Calculated properties

RPBE run on InAlPAs in R3m, (11-20) surface, 8.1 Å film finished: calculated VBM–CBM gap = 1.38 eV
r2SCAN+rVV10 run on MnBiSbTe4 in R3m, nanosheet, layer count 1 finished: conduction band minimum below the vacuum level = 3.96 eV
r²SCAN run on AgCuS in Pnma, P replacing S, 1 out of 8 finished: length of lattice vector a = 8.279 Å, lattice constant b = 3.901 Å, lattice parameter c = 6.716 Å, mean dopant–neighbour distance over the 5 closest atoms = 2.331 Å, relative variation of the volume per atom = 1.755 %
GGA-PBE run on ZnGeN2 in R-3m, (10-10) face, 4.3 Å thick film finished: specific surface energy = 1.13 J m⁻²
rev-vdW-DF2 run on SnBiSbTe4 in R3m finished: volume = 33.5 Å^3/atom
r²SCAN run on IrRhAl2 in P4/mmm, (110) face, 4.2 Å thick film finished: work function = 4.95 eV
PBE0@PBE run on w-BN in P63mc finished: calculated E_g (direct) = 10.63 eV [measured: BN (hexagonal (layered), P63/mmc): smallest direct gap = 6.42 eV (film, 300 K, photocurrent excitation spectroscopy)]
GGA-PBEsol run on TaMoSe4 in P-6m2, neutral Se-on-Mo antisite, relative to the pure elements, supercell of 24 atoms (remark: doubtful: it includes the strain energy of another functional's geometry) finished: energy of formation = 4.47 eV